First-principles data

[PET-OMat-S (machine-learned potential)] Al6 Co1 Cu1 [P-6m2]: V/N = 14.9 A^3/atom
[LMBJ] As2 Ca1 Li4 [R-3m]: theoretical direct gap E_g,dir = 2.498 eV
[MACE-MPA-0 (machine-learned potential)] PbO2 [Pnma]: formation energy from the elements = -0.96 eV per atom; vs lab value: PbO2 (tetragonal, P42/mnm): formation enthalpy = -277.4 kJ/mol (298 K)
[LDA] La2Rh3Zn [R-3m] (remark: doubtful: it includes the strain energy of another functional's geometry): formation energy from the elements = -0.67 eV per atom
[PBEsol] Ag1 Ca2 Co1 Cu1 O2 S2 [I-4m2]: total magnetic moment per atom = 0.20 μB per atom
[vdW-DF2] SrPdSb2O6 [R3]: V/N = 16.5 A^3/atom
[AM05+SOC] Cr1 Ni9 Sc2 [P4/mmm]: total magnetic moment per atom = 0.07 μB per atom
[HSE06+D3] carbon dioxide (CO2) [Pnma]: lowest zone-center optical phonon frequency (negative if imaginary) = 51.39 1/cm
[PBEsol] Co5 Mo2 Rh1 [Amm2]: total magnetic moment per atom = 0.20 μB per atom
[HLE17] SiCl3 [R-3], -2.4% biaxial strain in the (0001) plane, other dimensions held (remark: doubtful): harmonic average of the effective mass of holes over crystal directions = 3.463 m₀
[PBEsol] MnBi2FeO6 [R-3]: total magnetic moment per atom = 0.70 μB per atom
[LDA] RhCo6Al [P-6m2]: mean density of states in a window of roughly ±0.2 eV centred on E_F = 1.449 states/eV per atom, spin polarisation near the Fermi level = -44.14 %, largest single-site spin moment (m_max) = 1.421 μ_B
[HSE06] Mg4Sn3 [Immm], at 2 GPa: theoretical band gap = 0.00 eV
[SevenNet-l3i5 (machine-learned potential)] Ag1 Co2 In4 Ti4 [P2/m], +2.4% biaxial strain in the (001) plane: V/N = 18.5 A^3/atom
[PBEsol] Cd2 Ga2 O5 [R3m], on the lattice of Cd2In2O5: mean density of states in a window of roughly ±0.2 eV centred on E_F = 0.384 states/eV per atom
[LAK] Ag2 Cu1 Sb1 Te4 [I-4] (remark: doubtful: it includes the strain energy of another functional's geometry): formation energy from the elements = -0.11 eV per atom
[r2SCAN] O8 Ti3 V1 [Immm], on the lattice of HfTi3O8: total magnetic moment per atom = 0.08 μB per atom
[MACE-MPA-0 (machine-learned potential)] CoNi3Ag2 [P3m1] (remark: without LO-TO splitting): top zone-centre optical mode = 252 1/cm
[BEEF-vdW] hexalithium uranate (Li6UO6) [R-3m], +2% uniaxial strain along [1-100]: V/N = 11.8 A^3/atom; vs lab value: unstrained Li6UO6 (R-3m): volume = 11.35 Å³/atom (diffraction)
[PBEsol] Mg1 Ni4 Ti1 [F-43m], on the lattice of MgZrNi4: bulk modulus K = 134 GPa
[HSE06] Ag1 Cu3 [I4/mmm]: theoretical band gap = 0.00 eV
[PBEsol+D3(BJ)] Cu1 F1 Se1 Sr1 [P4/nmm], +1.5% biaxial strain in the (001) plane: V/N = 17.1 A^3/atom; vs lab value: unstrained Cu1 F1 Se1 Sr1 (P4/nmm): volume = 18.25 Å³/atom (diffraction)
[PBEsol] V2Pd3Pt3 [Fmmm]: total magnetic moment per atom = 0.29 μB per atom
[r2SCAN] AgCu2In5 [Cm]: mean first-shell distance at the In site = 3.206 Å